Calculated properties

Formula & Space group & Functional & Heat of formation [eV per atom] & experiment \\
\hline
YInCl$_6$ & C2/m, No. 12 & r²SCAN+D3(BJ) & -2.0 & - \\
tetragonal WO$_3$ & P4/nmm, No. 129 & DFT-r2SCAN & -2.3 & WO3 (P21/c): formation enthalpy -842.9 kJ/mol \\
Zr2TiCo2Si3 & Cmc21 & DFT-r2SCAN & -0.8 & - \\
Cd$_6$S$_2$SeTe$_3$ & Cm, No. 8 & DFT-PBEsol & -0.5 & - \\